Relaxed structures from a DFT study of Pt on Mo's site in MoS2 (R3m)

They can include metastable forms and reference structures, such as a clean host or a free molecule. Learned potentials proposed many of the starting structures, and made any amorphous part.

A periodic cell (Mo31PtS64, charge +2), relaxed in r2SCAN+rVV10 with forces of up to 0.12 eV/Å left:
96
Lattice="-12.7017 0 0 -6.3508 -11 0 -6.3508 -3.6667 12.3898" pbc="T T T"
Mo -12.714 -10.995 0.002
Mo -11.11 -8.26 0.02
Mo -15.881 -5.514 0.005
Mo -12.708 -5.495 0.023
Mo -9.544 -5.509 0.001
Mo -4.792 -2.765 0.036
Mo -1.648 -2.763 0.144
Mo -3.205 -0.048 0.106
S -15.892 -9.172 1.5
S -6.363 -9.173 1.46
S -7.94 -6.416 1.543
S -4.776 -6.437 1.548
S -9.526 -3.67 1.55
S -11.143 -0.911 1.463
S -7.961 -0.914 1.547
S -12.712 -9.164 1.563
S -9.509 -9.164 1.586
S -14.293 -6.433 1.566
S -11.118 -6.424 1.577
S -12.686 -3.664 1.602
S -6.384 -3.683 1.572
S -3.241 -3.737 1.605
S -4.844 -0.934 1.598
S -1.836 -1.064 1.785
S -19.061 -11.005 4.649
S -15.889 -11.005 4.649
S -17.474 -8.256 4.65
S -14.299 -8.256 4.65
S -11.121 -8.254 4.649
S -7.94 -8.253 4.646
S -15.884 -5.506 4.65
S -12.709 -5.503 4.647
S -9.529 -5.502 4.642
S -6.354 -5.506 4.647
S -7.946 -2.752 4.648
S -4.767 -2.756 4.649
S -11.116 -2.747 4.646
S -12.711 -11.002 4.652
S -9.54 -11 4.653
S -14.297 -2.76 4.651
Mo -17.475 -10.089 6.205
Mo -14.302 -10.087 6.203
Mo -11.122 -10.085 6.206
Mo -7.948 -10.087 6.2
Mo -15.886 -7.339 6.202
Mo -12.709 -7.335 6.199
Mo -9.532 -7.334 6.195
Mo -6.357 -7.336 6.202
Mo -14.296 -4.589 6.202
Mo -11.119 -4.585 6.193
Mo -7.944 -4.587 6.196
Mo -4.77 -4.589 6.201
Mo -12.709 -1.839 6.198
Mo -9.534 -1.837 6.203
Mo -6.359 -1.839 6.201
Mo -3.181 -1.838 6.2
S -9.531 -5.5 7.749
S -19.064 -11.007 7.752
S -15.887 -11.006 7.758
S -12.711 -11.004 7.751
S -9.531 -11.004 7.755
S -17.474 -8.255 7.757
S -14.296 -8.253 7.754
S -7.946 -8.254 7.751
S -11.117 -8.248 7.752
S -15.881 -5.506 7.753
S -12.702 -5.502 7.75
S -6.36 -5.503 7.753
S -14.294 -2.756 7.754
S -11.122 -2.758 7.752
S -7.946 -2.758 7.752
S -4.768 -2.756 7.753
S -12.698 -12.669 10.691
S -17.334 -4.665 10.706
S -22.192 -12.811 10.792
S -19.03 -12.828 10.833
S -20.625 -10.065 10.835
S -17.484 -10.093 10.847
S -14.31 -10.061 10.828
S -11.099 -10.022 10.802
S -15.875 -7.356 10.832
S -12.697 -7.327 10.831
S -14.237 -4.598 10.805
S -15.873 -12.883 10.874
S -19.098 -7.306 10.892
S -9.52 -7.312 10.889
S -11.093 -4.59 10.883
S -7.908 -4.578 11.005
Pt -25.066 -14.455 12.129
Mo -11.109 -11.862 12.321
Mo -15.835 -3.686 12.324
Mo -20.629 -11.911 12.376
Mo -14.293 -11.889 12.361
Mo -12.706 -9.161 12.383
Mo -17.447 -6.436 12.385
Mo -14.29 -6.42 12.383

A periodic cell (Mo31PtS64, atomic moments summing to 1.7 μB), relaxed in r2SCAN+rVV10:
96
Lattice="-12.7017 0 0 -6.3508 -11 0 -6.3508 -3.6667 12.3898" pbc="T T T"
Mo -12.701 -10.998 0.004
Mo -11.118 -8.248 0.016
Mo -12.705 -5.5 0.017
Mo -3.175 -5.496 0.005
Mo -4.77 -2.75 0.034
Mo -9.563 -11.014 0.117
Mo -14.323 -2.77 0.12
S -6.385 -9.167 1.433
S -11.136 -0.941 1.433
S -15.897 -9.175 1.492
S -4.77 -6.419 1.542
S -7.947 -0.917 1.543
S -12.717 -9.16 1.56
S -9.518 -9.137 1.584
S -14.294 -6.429 1.56
S -11.11 -6.412 1.566
S -7.932 -6.389 1.556
S -12.675 -3.671 1.585
S -9.502 -3.671 1.557
S -6.366 -3.672 1.56
S -3.221 -3.712 1.605
S -4.826 -0.928 1.605
S -1.772 -1.022 1.753
S -19.044 -10.993 4.633
S -15.874 -10.995 4.633
S -12.696 -10.993 4.635
S -9.52 -10.993 4.632
S -17.461 -8.247 4.633
S -14.284 -8.245 4.632
S -11.105 -8.243 4.631
S -7.925 -8.243 4.631
S -15.87 -5.495 4.635
S -12.693 -5.492 4.631
S -9.515 -5.492 4.63
S -6.341 -5.494 4.635
S -14.283 -2.745 4.632
S -11.103 -2.739 4.631
S -7.931 -2.742 4.635
S -4.757 -2.744 4.635
Mo -19.045 -12.828 6.186
Mo -15.869 -12.827 6.19
Mo -12.696 -12.827 6.191
Mo -9.519 -12.827 6.186
Mo -17.459 -10.078 6.191
Mo -14.285 -10.077 6.187
Mo -11.103 -10.076 6.187
Mo -7.932 -10.077 6.186
Mo -19.044 -7.327 6.19
Mo -15.871 -7.33 6.186
Mo -12.691 -7.325 6.184
Mo -9.515 -7.325 6.184
Mo -17.458 -4.578 6.19
Mo -14.279 -4.575 6.187
Mo -11.102 -4.575 6.184
Mo -7.929 -4.576 6.187
S -19.048 -10.995 7.743
S -15.87 -10.994 7.747
S -12.694 -10.987 7.738
S -9.518 -10.993 7.742
S -17.458 -8.244 7.747
S -14.279 -8.242 7.738
S -11.103 -8.24 7.739
S -7.932 -8.244 7.743
S -15.864 -5.496 7.738
S -12.689 -5.493 7.739
S -9.516 -5.492 7.743
S -6.346 -5.493 7.746
S -14.281 -2.743 7.742
S -11.107 -2.744 7.742
S -7.932 -2.746 7.747
S -4.754 -2.743 7.744
S -12.723 -12.646 10.703
S -17.317 -4.69 10.704
S -22.197 -12.812 10.794
S -19.037 -12.83 10.835
S -20.632 -10.067 10.835
S -17.474 -10.086 10.846
S -14.301 -10.034 10.803
S -11.094 -10.01 10.799
S -15.843 -7.363 10.804
S -12.678 -7.317 10.831
S -14.219 -4.598 10.798
S -15.887 -12.873 10.875
S -19.095 -7.317 10.877
S -9.507 -7.296 10.88
S -11.075 -4.581 10.879
S -7.851 -4.529 11.042
Pt -24.953 -14.403 12.136
Mo -11.118 -11.841 12.32
Mo -15.817 -3.704 12.32
Mo -20.633 -11.91 12.373
Mo -14.334 -11.835 12.36
Mo -15.872 -9.16 12.386
Mo -12.699 -9.151 12.376
Mo -17.419 -6.491 12.361
Mo -14.277 -6.417 12.376

A periodic cell (Mo31PtS64, charge -2), relaxed in r2SCAN+rVV10:
96
Lattice="-12.7017 0 0 -6.3508 -11 0 -6.3508 -3.6667 12.3898" pbc="T T T"
Mo -11.132 -8.252 0.012
Mo -12.713 -5.513 0.012
Mo -3.189 -5.488 0.001
Mo -4.756 -2.745 0.033
Mo -6.348 -0.015 0.001
Mo -9.558 -10.978 0.107
Mo -14.288 -2.787 0.107
S -6.416 -9.177 1.41
S -11.155 -0.966 1.411
S -15.912 -9.186 1.486
S -4.775 -6.412 1.547
S -7.94 -0.928 1.547
S -12.729 -9.17 1.551
S -9.543 -9.126 1.579
S -14.307 -6.438 1.551
S -11.106 -6.411 1.555
S -7.933 -6.385 1.569
S -12.675 -3.7 1.578
S -9.497 -3.675 1.569
S -6.359 -3.671 1.553
S -3.2 -3.696 1.601
S -4.801 -0.922 1.601
S -1.703 -0.983 1.735
S -19.065 -11.007 4.62
S -15.895 -11.01 4.622
S -12.716 -11.008 4.623
S -9.54 -11.01 4.618
S -17.482 -8.261 4.622
S -14.305 -8.261 4.62
S -11.127 -8.258 4.618
S -7.946 -8.259 4.621
S -15.891 -5.51 4.623
S -12.715 -5.509 4.619
S -9.536 -5.506 4.618
S -6.36 -5.507 4.627
S -14.303 -2.758 4.618
S -11.124 -2.752 4.622
S -7.949 -2.755 4.627
S -4.776 -2.758 4.626
Mo -17.48 -10.092 6.181
Mo -14.306 -10.091 6.177
Mo -11.126 -10.089 6.176
Mo -7.953 -10.093 6.175
Mo -15.891 -7.344 6.177
Mo -12.716 -7.342 6.173
Mo -9.538 -7.338 6.172
Mo -6.363 -7.341 6.18
Mo -14.301 -4.591 6.176
Mo -11.124 -4.59 6.172
Mo -7.951 -4.59 6.177
Mo -4.775 -4.591 6.182
Mo -12.717 -1.84 6.175
Mo -9.538 -1.84 6.18
Mo -6.363 -1.84 6.181
Mo -3.188 -1.841 6.175
S -19.069 -11.009 7.734
S -15.891 -11.008 7.737
S -12.714 -11.001 7.73
S -9.54 -11.007 7.733
S -17.479 -8.258 7.737
S -14.3 -8.258 7.73
S -11.124 -8.252 7.728
S -7.954 -8.258 7.732
S -15.884 -5.511 7.73
S -12.709 -5.508 7.728
S -9.537 -5.506 7.735
S -6.366 -5.507 7.738
S -14.302 -2.759 7.733
S -11.128 -2.76 7.732
S -7.952 -2.76 7.738
S -4.775 -2.757 7.738
S -12.749 -12.64 10.708
S -17.322 -4.72 10.71
S -22.212 -12.824 10.8
S -19.05 -12.839 10.837
S -20.644 -10.077 10.837
S -17.468 -10.085 10.849
S -14.301 -10.031 10.791
S -11.098 -10.004 10.794
S -15.838 -7.367 10.79
S -12.672 -7.316 10.837
S -14.213 -4.608 10.794
S -15.909 -12.866 10.87
S -19.097 -7.344 10.87
S -9.494 -7.287 10.877
S -11.058 -4.577 10.878
S -7.777 -4.49 11.078
Pt -24.87 -14.358 12.143
Mo -11.134 -11.822 12.32
Mo -15.806 -3.73 12.32
Mo -20.648 -11.92 12.372
Mo -14.386 -11.81 12.362
Mo -12.701 -9.154 12.375
Mo -15.847 -9.147 12.384
Mo -17.422 -6.552 12.362
Mo -14.279 -6.42 12.375

A periodic cell (Mo31PtS64, charge -1, atomic moments summing to 0.9 μB), relaxed in r2SCAN+rVV10:
96
Lattice="-12.7017 0 0 -6.3508 -11 0 -6.3508 -3.6667 12.3898" pbc="T T T"
Mo -11.118 -8.255 0.017
Mo -12.708 -5.508 0.017
Mo -9.51 -5.487 -0.001
Mo -3.176 -5.487 0.005
Mo -4.762 -2.747 0.032
Mo -6.344 -0.004 0.005
Mo -9.545 -11.008 0.114
Mo -14.297 -2.776 0.111
S -6.382 -9.145 1.436
S -11.141 -0.947 1.428
S -15.9 -9.177 1.491
S -4.767 -6.404 1.546
S -7.939 -0.92 1.546
S -12.717 -9.165 1.559
S -9.522 -9.137 1.584
S -14.298 -6.433 1.559
S -11.106 -6.415 1.562
S -7.931 -6.384 1.562
S -12.675 -3.69 1.586
S -9.503 -3.67 1.563
S -6.361 -3.667 1.558
S -3.207 -3.701 1.602
S -4.812 -0.926 1.602
S -1.731 -1.002 1.729
S -19.049 -10.996 4.631
S -15.878 -10.998 4.632
S -12.699 -10.995 4.636
S -9.525 -10.994 4.634
S -17.465 -8.248 4.633
S -14.287 -8.246 4.632
S -11.108 -8.243 4.633
S -7.931 -8.245 4.634
S -15.873 -5.497 4.637
S -12.695 -5.495 4.633
S -9.519 -5.493 4.633
S -6.345 -5.496 4.638
S -14.286 -2.749 4.635
S -11.108 -2.743 4.633
S -7.934 -2.744 4.637
S -4.76 -2.746 4.639
Mo -19.048 -12.829 6.187
Mo -15.873 -12.828 6.191
Mo -12.699 -12.828 6.193
Mo -9.521 -12.828 6.187
Mo -17.463 -10.08 6.19
Mo -14.29 -10.078 6.187
Mo -11.11 -10.076 6.189
Mo -7.934 -10.079 6.187
Mo -19.048 -7.329 6.192
Mo -15.875 -7.333 6.188
Mo -12.698 -7.329 6.187
Mo -9.52 -7.325 6.187
Mo -17.461 -4.58 6.193
Mo -14.283 -4.581 6.189
Mo -11.106 -4.578 6.187
Mo -7.933 -4.578 6.19
S -19.051 -10.997 7.744
S -15.875 -10.996 7.747
S -12.699 -10.988 7.739
S -9.523 -10.994 7.743
S -17.462 -8.247 7.747
S -14.284 -8.245 7.741
S -11.107 -8.241 7.742
S -7.936 -8.246 7.744
S -15.868 -5.5 7.74
S -12.692 -5.496 7.742
S -9.518 -5.493 7.748
S -6.349 -5.496 7.749
S -14.284 -2.746 7.743
S -11.111 -2.746 7.745
S -7.936 -2.747 7.749
S -4.758 -2.745 7.746
S -12.724 -12.628 10.703
S -17.322 -4.696 10.713
S -22.2 -12.816 10.801
S -19.039 -12.834 10.838
S -20.636 -10.073 10.838
S -14.3 -10.032 10.803
S -11.092 -9.998 10.797
S -15.848 -7.361 10.804
S -12.677 -7.313 10.834
S -14.215 -4.6 10.799
S -15.887 -12.87 10.874
S -17.469 -10.088 10.851
S -19.091 -7.336 10.871
S -9.497 -7.292 10.878
S -11.065 -4.577 10.879
S -7.805 -4.51 11.069
Pt -24.889 -14.352 12.154
Mo -11.122 -11.819 12.322
Mo -15.809 -3.719 12.324
Mo -20.635 -11.914 12.375
Mo -14.354 -11.827 12.365
Mo -12.697 -9.147 12.376
Mo -17.435 -6.523 12.368
Mo -14.277 -6.416 12.377

A periodic cell (Mo31PtS64, charge +1, atomic moments summing to 0.9 μB), relaxed in r2SCAN+rVV10:
96
Lattice="-12.7017 0 0 -6.3508 -11 0 -6.3508 -3.6667 12.3898" pbc="T T T"
Mo -12.701 -10.994 0.007
Mo -11.123 -8.247 0.023
Mo -15.878 -5.508 0.007
Mo -12.708 -5.481 0.023
Mo -9.533 -5.504 0.002
Mo -4.781 -2.76 0.036
Mo -9.578 -11.017 0.121
Mo -1.647 -2.734 0.131
S -6.38 -9.211 1.441
S -15.885 -9.175 1.498
S -4.773 -6.44 1.544
S -9.511 -3.67 1.548
S -11.076 -0.929 1.471
S -7.934 -0.921 1.547
S -12.718 -9.158 1.567
S -9.529 -9.138 1.595
S -14.291 -6.422 1.565
S -11.121 -6.405 1.574
S -7.938 -6.41 1.556
S -6.371 -3.687 1.567
S -3.233 -3.726 1.605
S -12.68 -3.64 1.59
S -4.842 -0.934 1.611
S -1.807 -1.031 1.761
S -19.051 -11.002 4.644
S -15.879 -11.003 4.644
S -12.703 -11 4.648
S -9.53 -11 4.647
S -17.467 -8.255 4.642
S -14.289 -8.254 4.644
S -11.112 -8.252 4.644
S -7.932 -8.252 4.642
S -15.876 -5.505 4.645
S -12.699 -5.501 4.642
S -9.521 -5.5 4.64
S -6.348 -5.504 4.645
S -14.29 -2.755 4.644
S -4.762 -2.752 4.647
S -11.109 -2.748 4.641
S -7.938 -2.75 4.645
Mo -20.639 -10.085 6.197
Mo -17.465 -10.086 6.201
Mo -14.292 -10.085 6.199
Mo -11.113 -10.083 6.201
Mo -19.05 -7.336 6.2
Mo -15.877 -7.34 6.196
Mo -12.698 -7.335 6.196
Mo -9.521 -7.333 6.195
Mo -17.463 -4.588 6.199
Mo -14.285 -4.586 6.197
Mo -11.108 -4.584 6.194
Mo -7.936 -4.585 6.196
Mo -15.876 -1.835 6.197
Mo -12.701 -1.837 6.195
Mo -9.525 -1.835 6.2
Mo -6.352 -1.835 6.2
S -15.869 -5.506 7.745
S -12.695 -5.501 7.748
S -19.054 -11.004 7.751
S -15.878 -11.003 7.757
S -12.701 -10.999 7.751
S -9.524 -11.001 7.753
S -17.465 -8.252 7.756
S -14.287 -8.251 7.75
S -7.938 -8.252 7.752
S -11.109 -8.247 7.75
S -9.522 -5.5 7.752
S -6.352 -5.502 7.754
S -14.287 -2.752 7.751
S -11.114 -2.753 7.751
S -7.939 -2.755 7.754
S -4.761 -2.752 7.752
S -12.713 -12.701 10.722
S -17.273 -4.686 10.681
S -22.188 -12.81 10.795
S -19.036 -12.825 10.835
S -20.627 -10.059 10.838
S -17.485 -10.08 10.85
S -14.306 -10.062 10.818
S -11.099 -10.035 10.806
S -15.855 -7.363 10.824
S -12.684 -7.334 10.833
S -14.206 -4.604 10.799
S -15.894 -12.866 10.878
S -19.092 -7.288 10.887
S -9.514 -7.305 10.887
S -11.086 -4.586 10.879
S -7.885 -4.533 11.036
Pt -24.959 -14.489 12.14
Mo -11.116 -11.871 12.328
Mo -15.8 -3.7 12.321
Mo -20.628 -11.905 12.377
Mo -14.334 -11.873 12.373
Mo -12.702 -9.168 12.381
Mo -17.424 -6.433 12.369
Mo -14.274 -6.423 12.38

A periodic cell (Mo31PtS64, atomic moments summing to 1.7 μB), relaxed in r2SCAN+rVV10 with forces of up to 0.11 eV/Å left:
96
Lattice="-12.7017 0 0 -6.3508 -11 0 -6.3508 -3.6667 12.3898" pbc="T T T"
Mo -14.288 -8.248 0.013
Mo -12.702 -5.502 0.015
Mo -9.524 -5.498 0.002
Mo -3.179 -5.497 -0.001
Mo -7.935 -2.75 0.029
Mo -6.349 -0.001 0.001
Mo -15.849 -11.013 0.104
Mo -11.084 -2.766 0.11
S -6.316 -9.158 1.447
S -1.57 -0.946 1.448
S -9.507 -9.174 1.497
S -7.933 -6.417 1.544
S -4.758 -0.919 1.548
S -12.69 -9.163 1.556
S -15.887 -9.143 1.579
S -14.294 -6.415 1.568
S -11.112 -6.428 1.558
S -4.769 -6.388 1.559
S -12.726 -3.671 1.581
S -9.485 -3.711 1.597
S -6.339 -3.671 1.561
S -3.202 -3.675 1.562
S -7.884 -0.926 1.596
S -10.939 -1.021 1.738
S -19.052 -10.999 4.64
S -15.874 -10.998 4.641
S -12.703 -10.997 4.64
S -9.524 -11 4.639
S -17.469 -8.248 4.641
S -14.291 -8.248 4.64
S -11.114 -8.248 4.636
S -7.937 -8.25 4.64
S -15.881 -5.496 4.642
S -12.703 -5.497 4.64
S -9.529 -5.498 4.64
S -6.355 -5.497 4.643
S -11.114 -2.753 4.641
S -14.292 -2.745 4.642
S -7.941 -2.747 4.641
S -4.767 -2.746 4.643
Mo -15.88 -12.831 6.194
Mo -12.706 -12.83 6.195
Mo -9.529 -12.831 6.196
Mo -17.464 -10.083 6.193
Mo -14.292 -10.08 6.196
Mo -11.116 -10.08 6.191
Mo -7.938 -10.083 6.195
Mo -15.88 -7.329 6.193
Mo -12.705 -7.33 6.192
Mo -9.53 -7.332 6.191
Mo -6.353 -7.33 6.196
Mo -14.293 -4.581 6.193
Mo -11.117 -4.581 6.197
Mo -7.943 -4.58 6.196
Mo -4.767 -4.58 6.194
Mo -12.701 -1.833 6.193
S -19.052 -10.999 7.747
S -12.701 -10.993 7.746
S -9.528 -10.997 7.748
S -17.467 -8.249 7.747
S -14.292 -8.245 7.747
S -11.116 -8.248 7.744
S -7.941 -8.249 7.748
S -15.883 -5.496 7.75
S -12.707 -5.499 7.748
S -9.531 -5.503 7.746
S -14.29 -2.748 7.747
S -4.766 -2.748 7.75
S -15.878 -10.998 7.751
S -6.353 -5.497 7.75
S -11.116 -2.749 7.752
S -7.941 -2.747 7.751
S -12.681 -12.656 10.712
S -8.078 -4.69 10.715
S -19.068 -12.831 10.835
S -15.903 -12.814 10.801
S -20.633 -10.086 10.843
S -17.475 -10.071 10.837
S -14.306 -10.015 10.801
S -11.102 -10.032 10.804
S -9.562 -7.366 10.806
S -12.723 -7.318 10.832
S -11.176 -4.599 10.802
S -22.221 -12.87 10.871
S -19.014 -7.319 10.875
S -15.897 -7.3 10.876
S -14.326 -4.582 10.875
S -17.542 -4.538 11.012
Pt -13.154 -14.404 12.159
Mo -14.281 -11.842 12.327
Mo -9.584 -3.708 12.329
Mo -17.472 -11.912 12.375
Mo -11.073 -11.835 12.362
Mo -12.704 -9.15 12.377
Mo -7.988 -6.491 12.365
Mo -11.127 -6.418 12.379

A periodic cell (Mo31PtS64, charge -1, atomic moments summing to 0.8 μB), relaxed in r2SCAN+rVV10 with forces of up to 0.10 eV/Å left:
96
Lattice="-12.7017 0 0 -6.3508 -11 0 -6.3508 -3.6667 12.3898" pbc="T T T"
Pt -6.906 -10.669 0.016
Mo -17.404 -8.163 0.001
Mo -14.289 -8.249 -0.001
Mo -11.121 -8.246 0.001
Mo -7.923 -8.148 0.002
Mo -12.7 -5.503 -0.001
Mo -9.519 -5.485 -0.001
Mo -6.357 -5.475 -0.001
Mo -14.322 -2.846 0.001
Mo -4.779 -2.748 -0.001
Mo -3.247 -0.057 0.003
Mo -6.352 -0.003 -0.001
S -15.875 -9.172 1.548
S -9.53 -9.159 1.544
S -12.692 -3.673 1.549
S -12.705 -9.164 1.555
S -6.326 -9.043 1.574
S -14.294 -6.415 1.551
S -11.114 -6.415 1.553
S -7.946 -6.363 1.571
S -4.762 -6.373 1.573
S -9.527 -3.661 1.554
S -6.359 -3.655 1.558
S -3.204 -3.683 1.572
S -1.659 -0.993 1.57
S -11.09 -0.934 1.551
S -7.943 -0.914 1.552
S -4.805 -0.929 1.572
S -19.056 -10.994 4.635
S -15.881 -10.996 4.636
S -12.706 -10.996 4.64
S -9.531 -10.996 4.639
S -17.467 -8.243 4.64
S -14.294 -8.245 4.637
S -11.117 -8.245 4.637
S -7.942 -8.243 4.64
S -15.881 -5.494 4.638
S -12.705 -5.494 4.638
S -9.53 -5.494 4.64
S -6.354 -5.494 4.643
S -14.294 -2.746 4.641
S -11.117 -2.745 4.637
S -7.942 -2.745 4.64
S -4.767 -2.746 4.643
Mo -19.056 -12.828 6.191
Mo -15.882 -12.827 6.192
Mo -12.707 -12.828 6.195
Mo -9.532 -12.828 6.195
Mo -17.468 -10.079 6.191
Mo -14.295 -10.078 6.193
Mo -11.119 -10.077 6.193
Mo -7.943 -10.078 6.192
Mo -15.88 -7.325 6.193
Mo -12.706 -7.328 6.192
Mo -9.532 -7.328 6.194
Mo -6.355 -7.327 6.195
Mo -14.295 -4.579 6.193
Mo -11.118 -4.577 6.194
Mo -7.943 -4.578 6.195
Mo -4.765 -4.579 6.197
S -19.057 -10.994 7.747
S -15.882 -10.995 7.749
S -12.706 -10.994 7.749
S -9.531 -10.994 7.749
S -17.468 -8.245 7.749
S -14.294 -8.244 7.747
S -11.12 -8.244 7.748
S -7.943 -8.245 7.749
S -12.706 -5.495 7.748
S -14.292 -2.745 7.749
S -11.118 -2.744 7.749
S -15.88 -5.495 7.753
S -9.531 -5.495 7.75
S -6.353 -5.495 7.753
S -7.943 -2.745 7.75
S -4.767 -2.746 7.753
S -22.225 -12.836 10.839
S -19.053 -12.83 10.836
S -12.675 -12.726 10.834
S -20.644 -10.082 10.839
S -17.464 -10.083 10.838
S -14.296 -10.035 10.821
S -11.113 -10.042 10.816
S -19.045 -7.341 10.839
S -15.875 -7.33 10.833
S -12.709 -7.322 10.831
S -9.553 -7.349 10.817
S -7.996 -4.653 10.838
S -17.431 -4.606 10.825
S -14.29 -4.58 10.835
S -11.15 -4.594 10.82
S -15.878 -12.827 10.853
Mo -9.544 -9.153 12.388
Mo -17.455 -6.426 12.385
Mo -14.29 -6.411 12.388
Mo -15.869 -3.673 12.384

A periodic cell (Mo15PtS32, charge +2), relaxed in HSE06 with forces of up to 0.11 eV/Å left:
48
Lattice="6.3508 -3.6667 -6.1949 0 7.3333 -6.1949 6.3508 3.6667 6.1949" pbc="T T T"
S 4.756 0.939 -7.742
S 3.186 3.652 -7.738
S 6.368 3.678 -7.739
S 9.542 3.696 -7.673
S 7.963 6.41 -7.687
S 11.127 6.433 -7.558
Mo 4.788 -0.877 -6.213
Mo 3.178 1.836 -6.199
Mo 6.361 1.846 -6.21
Mo 1.632 4.591 -6.211
Mo 4.779 4.588 -6.208
Mo 7.917 4.573 -6.155
Mo 11.056 4.592 -6.057
Mo 9.488 7.283 -6.07
S 6.367 -1.839 -4.768
S 1.595 6.437 -4.764
S 4.776 0.929 -4.672
S 7.946 0.906 -4.678
S 3.191 3.675 -4.672
S 4.755 6.426 -4.672
S 9.464 3.6 -4.604
S 6.323 3.654 -4.646
S 7.853 6.4 -4.601
S 10.848 6.26 -4.407
S 1.749 -0.989 -1.674
S 0.02 2.004 -1.666
S 4.841 -0.923 -1.579
S 3.235 1.874 -1.591
S 1.62 4.658 -1.574
S 6.397 1.845 -1.54
S 9.546 1.783 -1.483
S 4.796 4.614 -1.534
S 7.935 4.584 -1.52
S 6.311 7.38 -1.476
Pt 0.342 0.182 -0.267
Mo 3.243 -0.009 -0.081
Mo 1.615 2.808 -0.075
Mo 6.355 0.011 0.001
Mo 7.961 2.748 0.023
Mo 4.796 2.765 -0.02
Mo 3.19 5.496 0.009
Mo 6.362 5.52 0.025
S 3.184 1.837 1.471
S 6.353 1.846 1.542
S 4.781 4.575 1.546
S 9.562 1.842 1.573
S 7.954 4.591 1.554
S 6.378 7.358 1.576

A periodic cell (Mo15PtS32, charge +1, net moment 1 μB), relaxed in HSE06 with forces of up to 0.14 eV/Å left:
48
Lattice="6.3508 -3.6667 -6.1949 0 7.3333 -6.1949 6.3508 3.6667 6.1949" pbc="T T T"
S 1.824 6.306 -7.893
S 6.343 -1.718 -7.823
S 3.202 3.643 -7.739
S 6.378 3.664 -7.737
S 9.542 3.702 -7.674
S 7.962 6.413 -7.695
S 11.161 6.481 -7.528
Mo 3.181 1.836 -6.199
Mo 6.354 1.831 -6.209
Mo 9.528 1.83 -6.185
Mo 1.649 4.592 -6.217
Mo 4.795 4.579 -6.209
Mo 7.921 4.576 -6.159
Mo 11.048 4.621 -6.06
Mo 9.46 7.333 -6.083
S 6.32 -1.89 -4.792
S 4.769 0.925 -4.661
S 7.935 0.894 -4.674
S 6.334 3.644 -4.65
S 3.202 3.667 -4.675
S 1.681 6.405 -4.738
S 4.786 6.414 -4.667
S 9.463 3.61 -4.608
S 7.86 6.406 -4.6
S 10.869 6.294 -4.442
S 4.867 -0.935 -1.582
S 3.222 1.868 -1.579
S 1.609 4.635 -1.567
S 11.102 4.605 -1.56
S 6.372 1.849 -1.539
S 9.498 1.815 -1.498
S 4.783 4.619 -1.532
S 7.916 4.601 -1.519
S 6.309 7.401 -1.478
Pt 0.482 0.141 -0.242
Mo 3.279 -0.034 -0.078
Mo 1.589 2.793 -0.062
Mo 6.356 0.009 0.001
Mo 4.782 2.769 -0.017
Mo 7.927 2.765 0.021
Mo 11.065 2.803 -0.024
Mo 6.346 5.535 0.023
S 3.177 1.828 1.474
S 6.333 1.849 1.544
S 4.769 4.585 1.545
S 9.524 1.878 1.568
S 7.935 4.608 1.55
S 6.378 7.379 1.57

A periodic cell (Mo15PtS32), relaxed in HSE06:
48
Lattice="6.3508 -3.6667 -6.1949 0 7.3333 -6.1949 6.3508 3.6667 6.1949" pbc="T T T"
S 6.337 -1.633 -7.856
S 1.751 6.303 -7.86
S 4.755 0.963 -7.762
S 7.965 1.002 -7.768
S 3.211 3.637 -7.761
S 6.378 3.683 -7.732
S 9.543 3.702 -7.68
S 7.976 6.412 -7.684
S 11.217 6.48 -7.499
Mo 3.188 1.84 -6.201
Mo 6.357 1.849 -6.208
Mo 9.529 1.838 -6.182
Mo 4.78 4.584 -6.207
Mo 7.932 4.581 -6.153
Mo 6.352 7.329 -6.187
Mo 11.071 4.56 -6.068
Mo 9.483 7.313 -6.075
S 6.327 -1.82 -4.789
S 1.58 6.391 -4.788
S 4.773 0.945 -4.657
S 7.936 0.917 -4.67
S 3.206 3.661 -4.656
S 4.757 6.413 -4.665
S 9.475 3.614 -4.595
S 6.333 3.658 -4.65
S 7.875 6.402 -4.596
S 10.924 6.301 -4.451
S 4.842 -0.933 -1.576
S 3.21 1.86 -1.577
S 6.373 1.832 -1.531
S 9.517 1.792 -1.488
S 4.775 4.6 -1.528
S 7.929 4.58 -1.517
S 6.305 7.352 -1.483
Pt 0.474 0.27 -0.254
Mo 3.25 -0.041 -0.073
Mo 1.592 2.835 -0.071
Mo 7.936 2.747 0.022
Mo 4.774 2.754 -0.015
Mo 11.073 2.839 -0.029
Mo 6.349 5.498 0.024
Mo 7.997 8.171 -0.028
S 3.159 1.824 1.471
S 6.334 1.835 1.543
S 4.762 4.565 1.547
S 7.95 4.588 1.548
S 9.543 1.863 1.563
S 6.384 7.334 1.564

A periodic cell (Mo15PtS32, charge -1, net moment 1 μB), relaxed in HSE06 with forces of up to 0.10 eV/Å left:
48
Lattice="6.3508 -3.6667 -6.1949 0 7.3333 -6.1949 6.3508 3.6667 6.1949" pbc="T T T"
S 6.342 -1.597 -7.864
S 4.758 0.974 -7.768
S 7.965 1.02 -7.773
S 3.208 3.639 -7.77
S 1.733 6.303 -7.844
S 6.379 3.69 -7.734
S 9.549 3.702 -7.688
S 7.991 6.416 -7.683
S 11.265 6.487 -7.476
Mo 7.948 -0.8 -6.266
Mo 3.257 7.286 -6.265
Mo 3.196 1.848 -6.202
Mo 9.525 1.849 -6.184
Mo 6.357 1.857 -6.21
Mo 4.778 4.586 -6.21
Mo 7.939 4.585 -6.158
Mo 6.359 7.332 -6.191
Mo 11.104 4.533 -6.089
Mo 9.509 7.31 -6.074
S 6.338 -1.78 -4.783
S 1.56 6.388 -4.81
S 7.938 0.939 -4.667
S 4.775 0.957 -4.652
S 3.205 3.662 -4.65
S 6.338 3.668 -4.654
S 4.764 6.411 -4.666
S 9.49 3.627 -4.601
S 7.887 6.404 -4.606
S 10.965 6.319 -4.487
S 4.845 -0.933 -1.576
S 3.209 1.86 -1.572
S 6.376 1.833 -1.532
S 9.528 1.789 -1.487
S 4.77 4.595 -1.527
S 7.939 4.574 -1.517
S 6.31 7.322 -1.501
Pt 0.522 0.339 -0.244
Mo 7.941 2.743 0.022
Mo 4.777 2.752 -0.014
Mo 11.071 2.855 -0.029
Mo 6.349 5.486 0.02
Mo 7.979 8.129 -0.028
S 3.159 1.827 1.469
S 6.339 1.834 1.542
S 4.758 4.565 1.544
S 7.957 4.583 1.544
S 9.55 1.861 1.562
S 6.388 7.31 1.559
